When gadolinium orthoferrite perovskite is calculated with PBE+D3, the lattice constant a is 5.646 Å, the lattice constant b is 7.635 Å and the lattice constant c is 5.315 Å. In experiments on it, a = 5.346, b = 5.6, c = 7.662 Å (orthorhombic perovskite, 293 K, Pbnm setting, powder XRD, on the paper's own axes). When CsCl-type ScPt is calculated with r2SCAN, the lattice constant a is 3.285 Å. Experimentally, it has a = 3.268 Å (diffraction). When pyrite-type nickel diselenide (Pa3̄) is calculated with PBE, the net moment is 0.00 μB per atom. When fluorapatite (calcium fluoride phosphate) is calculated with B3LYP, the energy of formation is -3.23 eV per atom. Measurements on it find a formation enthalpy of -13744 kJ/mol for Ca10(PO4)6F2 (fluoroapatite, single crystal, 298 K). When bcc barium is calculated with vdW-DF2, the elastic constant C33 is 12.0 GPa, the elastic constant C44 is 9.9 GPa and the elastic constant C66 is 9.9 GPa. As measured, it has a C44 of 9.5 GPa (single crystal). We ran rev-vdW-DF2 on Li₂SiO₃ (lithium metasilicate) (Cmc2₁) and found that its lattice constant a is 9.400 Å, its lattice constant b is 5.389 Å and its lattice constant c is 4.696 Å. In experiments on it, a = 9.36, b = 5.395, c = 4.675 Å (diffraction, on the paper's own axes). When AsSeI (P21/c) is calculated with r2SCAN, the volume is 32.7 Å³ per atom. In experiments on it, the volume is 30.09 Å³/atom (diffraction). When Bi2 Ca1 Mg2 (P3̄m1) (r2SCAN+rVV10 optimized structure) is calculated with r2SCAN0, the calculated least direct gap is 2.03 eV. When β-lead fluoride is calculated with HSE06+D3, the elastic constant C33 is 113 GPa, the elastic constant C44 is 23.5 GPa and the elastic constant C66 is 23.5 GPa. Experimentally, it has a C44 of 24.54 GPa (fluorite, single crystal). We ran HSEsol on C14 HfMn₂ (P6₃/mmc) (remark: in its own antiferromagnetic order) and found that its net moment is 0.00 μB per atom. We ran optB86b-vdW on zirconium nickel tin half-Heusler and found that its isotropic shear modulus is 75.8 GPa, its isotropic Young's modulus is 190 GPa, its isotropic Poisson's ratio is 0.255, its elastic constant C11 is 246 GPa, its elastic constant C12 is 70.8 GPa and its elastic constant C13 is 70.8 GPa. As measured, it has a shear modulus of 85 GPa (half-Heusler, isotropic polycrystal, printed as c44, RUS), a Young's modulus of 241.1 GPa (half-Heusler, polycrystal, nanoindentation) and a Poisson's ratio of 0.249 (half-Heusler, polycrystal, RUS). We ran r2SCAN on FeGe₂ (iron digermanide) (I4/mcm) and found that its volume is 14.4 Å³ per atom.